r²SCAN+D3(BJ) run on Bi4S3 (space group R-3m) finished: volume per atom = 28.6 Å3/atom
rVV10 run on SnZr3SSe7 (space group P3m1) finished: volume per atom = 26.0 Å3/atom
PET-OMAD-S (machine-learned potential) run on tetragonal cadmium indate (space group P-42m) finished: volume per atom = 17.3 Å3/atom; vs experiment: CdIn2O4 (Fd-3m): volume = 13.75 Å³/atom (diffraction)
DFT (PBEsol) run on rhombohedral MgAl2HfO6 (space group R3) finished: volume per atom = 9.7 Å3/atom
MACE-MPA-0 (machine-learned potential) run on tetragonal Mo2Ni4Al3Ga3 (space group I4/mmm) finished: volume per atom = 13.2 Å3/atom
MACE-MPA-0 (machine-learned potential) run on monoclinic Mg2Si2PSbAs2 (space group C2) finished: volume per atom = 24.6 Å3/atom
DFT (PBEsol) run on tetragonal CaLaSe2 (space group P4/mmm) finished: volume per atom = 26.4 Å3/atom
DFT (PBEsol) run on Ag2B2STe2Se (space group C2) finished: volume per atom = 19.9 Å3/atom
SCAN run on tetragonal NbRuIr2 (space group P4/mmm) finished: volume per atom = 14.4 Å3/atom
MS2 run on InO (space group I4/mmm), +2% biaxial strain in the (001) plane finished: volume per atom = 18.7 Å3/atom
DFT (PBEsol) run on tetragonal Li2Na2SeTe (space group P4mm) finished: volume per atom = 23.4 Å3/atom
PET-MAD-S 1.6 (machine-learned potential) run on Ca4Cu2SbAsBi2 (space group Cm) finished: volume per atom = 26.5 Å3/atom
DFT (r2SCAN) run on rhombohedral ZnIn2SiO6 (space group R3) finished: volume per atom = 10.6 Å3/atom
CAM-B3LYP run on trigonal In2Ga2PAs3 (space group P3m1) finished: volume per atom = 24.9 Å3/atom
PET-MAD-S 1.6 (machine-learned potential) run on orthorhombic Ba2Cu3S5 (space group Cmmm), +2% (001) biaxial strain finished: volume per atom = 24.6 Å3/atom
hybrid DFT (HSE06) run on GaTaO4 (space group Pnc2) finished: volume per atom = 10.6 Å3/atom